DFT results

| Compound | Space group | observed | Theory | Single-crystal elastic constant C33 [GPa] | Single-crystal elastic constant C44 [GPa] | Single-crystal elastic constant C66 [GPa] |
|---|---|---|---|---|---|---|
| hcp Ru | P63/mmc | C33 = 624.2 GPa (hcp, single crystal, 298 K, adiabatic), C44 = 180.6 GPa (hcp), C66 = 191.3 GPa (hcp, single crystal, 173 K) | OFR2 | 697 | 199 | 206 |
| hexagonal WC | - | C33 = 972 GPa (single crystal, ultrasonic pulse-echo), C44 = 328 GPa (single crystal) | PBE | 945 | 300 | 234 |
| rock-salt LiH | - | C44 = 45.9 GPa (single crystal, 298 K, 7Li isotope, adiabatic) | HSE06 | 87.1 | 51.2 | 51.2 |
| FeCr2O4 | Fd-3m | C44 = 116.7 GPa (chromite, single crystal, 298 K) | vdW-DF-cx | 250 | 68.5 | 68.5 |
| Hf2SnC MAX phase | P63/mmc | - | r2SCAN0 | 275 | 109 | 86.7 |
| rutile CoF2 | - | - | LAK | 207 | 35.3 | 90.0 |
| Y3Ga5O12 | Ia-3d | C44 = 95.5 GPa (garnet, single crystal, 300 K) | revPBE | 236 | 82.6 | 82.6 |
| rhodochrosite (MnCO3) | - | C33 = 133 GPa (Brillouin scattering), C44 = 44.5 GPa (Brillouin scattering), C66 = 66 GPa (Brillouin scattering) | vdW-DF-cx | 119 | 40.7 | 59.0 |